DFT results

Formula, Space group, Case, Theory, Remark, Result, expt.
ScPb2TaO6, I4/m, at 6 GPa, BEEF-vdW, -, calculated energy gap 2.52 eV, -
PbHgS2, P4/mmm, -, LDA, -, bulk modulus 73 GPa, -
TaPd, P4/nmm, -1% axial strain in the [100] direction, WC, -, N(E) within ~0.2 eV of E_F 0.561 states/eV per atom; average v_F 4.431 10⁵ m/s, -
NaHg2GaSe3S, Cm, in the AgHg2GaSe3S lattice, evGW0@r2SCAN, -, calculated smallest direct gap 1.417 eV, -
C10H12N2O8S2, P-1, -, r2SCAN+D3(BJ), -, average volume per atom 10.1 Å³ per atom, volume = 10.53 Å³/atom (diffraction)
6H-ZnS, P6_3mc, "+3% strain along the [11-20] axis, no transverse cell relaxation", HSE, -, electron effective mass 0.19 m₀, unstrained ZnS (F-43m): electron mass = 0.2 m_e (infrared cyclotron resonance in pulsed fields)
TbNiBi, F-43m, -, r²SCAN, -, largest local magnetic moment (spin contribution) 6.010 μ_B, -
OsO2F4, P6_1, -, r2SCAN+rVV10+SOC, -, calculated smallest direct gap 2.332 eV, -
bcc Ar, Im-3m, -, HSEsol, doubtful: it includes the strain energy of another functional's geometry, total energy with respect to the face-centered cubic phase 1.83 meV per atom, -
ZrVSi2O7, C2, spins alternating (110) planes, mBEEF, -, largest local magnetic moment (spin contribution) 2.670 μ_B, -
FeCo3, P4/mmm, -, GGA-PBEsol, -, average volume per atom 10.9 Å³ per atom, -
Mn2Co4SiGe, P4/mmm, +2% biaxial strain in the (001) plane, MACE-MPA-0 (machine-learned potential), -, "total energy per atom referenced to zero strain 6.388 meV per atom; average in-plane normal stress (+ tensile, − compressive) 4.522 GPa", -
WO2, I41/a, -, GGA-PBEsol, -, average volume per atom 11.0 Å³ per atom, WO2 (P21/c): volume = 11.09 Å³/atom (diffraction)
ScTa3O9, Pnma, -, r²SCAN, -, formation enthalpy -3.20 eV per atom, -
CaIn2O4, I4/mmm, -, DSH, -, calculated energy gap 2.68 eV, "CaIn2O4 (orthorhombic, Pnma): band gap = 3.88 eV (powder, diffuse reflectance)"
hexagonal YSi2, -, -, SCAN, -, N(E) within ~0.2 eV of E_F 0.552 states/eV per atom; average v_F 7.382 10⁵ m/s, -
Cs2InBiI6, R-3, -, r²SCAN, -, average volume per atom 49.5 Å³ per atom, -
hexagonal La2O3, -, -2% axial strain in the [11-20] direction, GGA-PBEsol, -, average volume per atom 15.9 Å³ per atom, unstrained La2O3 (Ia-3): volume = 18.62 Å³/atom (diffraction)
Sr2RuAlO6, Fm-3m, "biaxial ε_∥ = +2%, (001) plane", rSCAN, not the ground state, magnetization M 0.30 Bohr magnetons per atom, -
SNF3, Pnma, -, rev-vdW-DF2, -, electron effective mass 0.89 m₀, -
Tm3PbB, Pm-3m, -, GGA-PBEsol, -, formation enthalpy -0.28 eV per atom, -
HfCr2C2, R-3m, in the HfW2C2 lattice, GGA-PBEsol, -, magnetization M 0.47 Bohr magnetons per atom, -
In3GaN3Sb, Amm2, -, HSE, -, bulk modulus 93 GPa, -
AgAu3In4O8, R-3m, -, GGA-PBEsol, -, formation enthalpy -1.03 eV per atom, -